Calculations on matlockite (PbClF) with r²SCAN+rVV10 yield a rigidity modulus of 23 GPa and an E of 61 GPa. With r2SCAN, we obtain for As1 Mn2 Te1 Tl1 (P4/mmm, tetragonal) a magnetization M of 0.0 Bohr magnetons per atom. With PBE, we obtain for Al1 Fe7 (Im-3m, cubic) a magnetization M of 2.0 Bohr magnetons per atom. With r²SCAN+U, we obtain for Sr2CuFeO5 (P4/mmm) a mean atomic volume of 13 Å3/atom. Calculations on Al3SbSe4 (C2/m) with r²SCAN+rVV10 yield a mean atomic volume of 29 Å3/atom. In experiments on Li1 Pt7 (Fm-3m), the volume is 14.41 Å³/atom (diffraction). Calculations on Li1 Pt7 (Fm-3m, cubic) with r2SCAN yield a mean atomic volume of 15 Å3/atom. With r²SCAN+U, we obtain for cubic Rb₂TiF₆ (Fm-3m, cubic) a mean atomic volume of 18 Å3/atom. With r²SCAN+rVV10, we obtain for C6 Li2 Te1 (P-3m1, trigonal) a ρ_calc of 2.87 g/cm^3, an energy above the convex hull of competing phases of 86 meV per atom, a cohesive energy of 6.08 eV per atom and a DOS at the Fermi level of 0.04 per eV per atom. Calculations on Na2 O12 P4 Pb1 (P4/nbm, tetragonal) with HSE06 yield a formation energy of -2.2 eV per atom. With r²SCAN+rVV10, we obtain for As1 Ba6 Bi2 N1 (Fm-3m, cubic) a magnetization M of 0.0 Bohr magnetons per atom. With r²SCANh, we obtain for Be4 O5 Sr1 (C2, monoclinic) a formation energy of -3.0 eV per atom. With r2SCAN, we obtain for B4 Re1 Ta1 W2 (Pmm2, orthorhombic) a formation energy of -0.4 eV per atom. With r2SCAN, we obtain for Ba1 Bi1 Pb2 (P4/mmm, tetragonal) a mean atomic volume of 34 Å3/atom. Calculations on Na2ZnGeO4 (Pc) with HSE06 yield a calculated band-gap energy of 4.6 eV. Calculations on Zn2HfS4 (P-3m1) with HSE06 yield a calculated band-gap energy of 2.0 eV. With r2SCAN, we obtain for CeThO4 (P4/nmm) a calculated band-gap energy of 2.1 eV. Calculations on Hf2Co2SbAs (I-42d) with HSE06 yield a calculated band-gap energy of 1.6 eV. With r2SCAN, we obtain for NiZnSb2 (P-3m1) a magnetization M of 0.0 Bohr magnetons per atom. With r²SCAN+rVV10, we obtain for anti-Th3P4-type Gd₄Bi₃ a mean atomic volume of 30 Å3/atom. Calculations on Bi2 Co1 Ir1 Se2 (P2₁, monoclinic) with r²SCAN+rVV10 yield a magnetization M of 0.0 Bohr magnetons per atom. With r2SCAN, we obtain for Cd1 O7 S2 (C2, monoclinic) a ρ_calc of 3.42 g/cm^3, an energy above the convex hull of competing phases of 16 meV per atom and a cohesive energy of 4.09 eV per atom. Calculations on Fe1 Ir3 Mn5 Os1 (I4₁md, tetragonal) with r2SCAN yield a ρ_calc of 13.50 g/cm^3, a cohesive energy of 5.29 eV per atom and a DOS at the Fermi level of 0.683 per eV per atom. Calculations on YCo (Pm-3m) with r2SCAN yield a rigidity modulus of 49 GPa and an E of 120 GPa. With r2SCAN, we obtain for B2 Lu1 Ru1 (Pnma, orthorhombic) a formation energy of -0.7 eV per atom. With r²SCAN+rVV10, we obtain for Bi3 Cl4 Eu1 O4 (Pmm2, orthorhombic) a ρ_calc of 7.43 g/cm^3, an energy above the convex hull of competing phases of -8 meV per atom and a cohesive energy of 4.11 eV per atom. Calculations on Ag1 Sb1 Te2 (R-3m, rhombohedral) with HSEsol yield a magnetization M of 0.0 Bohr magnetons per atom. With r2SCAN, we obtain for Ru1 S1 Se1 (P2₁3, cubic) a mean atomic volume of 16 Å3/atom. Calculations on Mn1 Ni1 S2 (R-3m, rhombohedral) (start: HSE06) with DFT (HSE06) yield a HSE06 generalized Kohn–Sham gap underlying the G₀W₀ calculation of 1.44 eV. With r²SCAN with independent particles and HSE06's gap, at 589 nm, we obtain for Cs2 I6 Pd1 (Fm-3m, cubic) (gap: HSE06, wavelength: 589, thickness: 500) a refractive index at a wavelength of 589 nm of 1.86 and a birefringence Δn at 589 nm of 0.000. With r2SCAN, we obtain for N2 Sn1 U2 (I4/mmm, tetragonal) a formation energy of -1.3 eV per atom. With PBEsol+DMFT at 600 K with a fixed double counting, paramagnetic, we obtain for rhombohedral Ni3Se2 (R32) (double counting: fixed, kelvin: 600) a paramagnetic DMFT band gap of 0.0 eV, a mass renormalisation factor within DMFT of 1.5, a Sommerfeld parameter γ per f.u. in dynamical mean-field theory (DMFT) of 8.0 mJ/(mol K²), a maximum persistent local moment μ_loc (one Cartesian component, paramagnetic DMFT) of 0.1 μB and a largest single-axis instantaneous local moment from dynamical mean-field theory of 1.02 μB. With r2SCAN, we obtain for Gd4 Pd1 Te4 (R3m, rhombohedral) a formation energy of -1.4 eV per atom.